Computed values

Compound	Symmetry	Case	Functional	Remark	Result	observed
Ba2Mn2BiAs3	Imm2, No. 44	-	r2SCAN	-	heat of formation -0.94 eV per atom	-
YCrSiO5	C2/c, No. 15	-	r²SCAN+U	-	largest atom-resolved magnetic moment 2.31 μ_B; spontaneous magnetization 0.00 T; E(lowest non-FM order) − E(FM) -12 meV per magnetic atom	-
Sc2BeB5	R-3m	-	PBE	-	calculated density 3.45 g/cc; formation energy with respect to competing phases 8 meV atom⁻¹; atomization energy per atom 6.03 eV per atom; total DOS at the Fermi energy 0.19 per eV per atom	-
Ce2NTe	R-3m, No. 166	-	r2SCAN	-	mean atomic volume 23.7 Å^3/atom	-
KCaMnO4	Fdd2, No. 43	-	r²SCAN+U	-	heat of formation -2.20 eV per atom	-
Rb2La3AsS4	R-3m, No. 166	gap: HSE06, wavelength: 589, thickness: 500	r²SCAN+rVV10 with independent particles and HSE06's gap	-	IPA optical dielectric constant 5.85	-
BaWSiN4	I-4, No. 82	-	PBE	-	mean atomic volume 18.3 Å^3/atom	-
LiNiMnO4	Imma	-	r2SCAN	-	largest atom-resolved magnetic moment 1.53 μ_B; spontaneous magnetization 0.00 T; E(lowest non-FM order) − E(FM) -83 meV per magnetic atom	-
Zn(OH)2	Cmc2_1, No. 36	-	r2SCAN	-	net magnetic moment μ 0.00 μ_B/atom	-
NaNb3O8	Ibam, No. 72	-	r2SCAN	-	calculated density 5.33 g/cc; formation energy with respect to competing phases 13 meV atom⁻¹; atomization energy per atom 6.43 eV per atom	-
Fe3O4	Imma, No. 74	transition: Curie	r²SCAN+U fit to orders, Monte Carlo	-	Curie point from a fit to magnetic orderings 681 K	Fe3O4 (Fd-3m): Curie temperature 858 K
ZnSn2Cl6	R3	-	rev-vdW-DF2	-	mean atomic volume 26.4 Å^3/atom	-
NaAgCl2	R-3m, No. 166	-	r2SCAN	-	net magnetic moment μ 0.00 μ_B/atom	-
VO2F	C2	-	HSE06	-	computed Eg^dir 3.28 eV	-
KCr2Cl5	P4/mmm, No. 123	-	PBE	-	E(lowest non-FM order) − E(FM) -337 meV per magnetic atom	-
Ta3As2O10F	C2	-	r²SCAN+rVV10	-	bulk modulus B0 61 GPa	-
CuAlTe2	I-42d	-	an optimally tuned hybrid with spin-orbit coupling	-	computed Eg 2.26 eV	band gap 2.06 eV (approximate)
Zr(BH4)4	P-43m, No. 215	-	r²SCAN+rVV10	-	net magnetic moment μ 0.00 μ_B/atom	-
AgCuGa2Te2Se2	C2, No. 5	-	HSE06	-	computed Eg 1.19 eV	-
K2PdClF3	P1, No. 1	-	r2SCAN	-	calculated density 3.13 g/cc; formation energy with respect to competing phases 29 meV atom⁻¹; atomization energy per atom 3.56 eV per atom	-
NaNb(BO3)2	P-31c, No. 163	-	r2SCAN	-	mean atomic volume 11.1 Å^3/atom	-
V2CoB2H	P4/mbm, No. 127	-	r2SCAN	-	largest atom-resolved magnetic moment 0.60 μ_B; spontaneous magnetization 0.41 T; magnitude of the spin polarization at the Fermi level 21 %; E(lowest non-FM order) − E(FM) 24 meV per magnetic atom	-
Ag2BaSiS4	I-42m, No. 121	-	r2SCAN	-	net magnetic moment μ 0.00 μ_B/atom	-
Na2Cu2PH	Pmmn, No. 59	-	HSE06	-	net magnetic moment μ 0.00 μ_B/atom	-
Eu2ZrNb2O10	C2/c, No. 15	-	r2SCAN	the magnetic order is undecided	net magnetic moment μ 0.80 μ_B/atom	-
AuVS2	P63/mmc	no spin	r2SCAN	-	calculated density 7.69 g/cc; atomization energy per atom 4.33 eV per atom	-
Ag2Ba3O4Br	P4/mmm, No. 123	-	r²SCAN+rVV10	-	calculated density 6.18 g/cc; atomization energy per atom 4.52 eV per atom; total DOS at the Fermi energy 0.09 per eV per atom	-
CeRh6Sb	Fm-3m, No. 225	-	PBE	-	computed Eg 0.00 eV	-
CuVF8	C2/m, No. 12	-	r²SCAN+U	-	heat of formation -2.33 eV per atom	-
LuPt2In	Imm2, No. 44	-	r2SCAN	-	mean atomic volume 18.6 Å^3/atom	-
Na2CuAuBr6	P1	-	r²SCAN+rVV10	-	calculated density 4.78 g/cc; formation energy with respect to competing phases 49 meV atom⁻¹; atomization energy per atom 2.75 eV per atom	-
Ta3RhC2	P63/mmc	-	r2SCAN	-	mean atomic volume 13.0 Å^3/atom	-